DFT results

Formula & Symmetry & System & Method & Result & observed \\
\hline
YMoN$_3$ & Pmc2$_1$, #26 & - & r2SCAN & ΔH$_f$ -1.09 eV/atom & - \\
Sc$_3$HfPt$_{12}$ & P4/mmm, #123 & - & LAK & D(E) averaged from about 0.4 eV below to about 0.4 eV above E$_F$ 0.517 states/eV per atom & - \\
ordered GeS$_{0.5}$Se$_{0.5}$ & P2$_1$/c, #14 & ultrathin sheet, 1 layer & GW (G₀W₀@r2SCAN) & theoretical min. direct gap 2.492 eV & bulk GeS0.5Se0.5 (alloy, Pnma): smallest direct gap = 1.38 eV (polarised absorption and photoreflectance) \\
(100) W$_5$Mo$_4$ surface & C2/m, #12 & 18.9 Å film & PBEsol & E$_{surf}$ 4.12 J/m^2 & - \\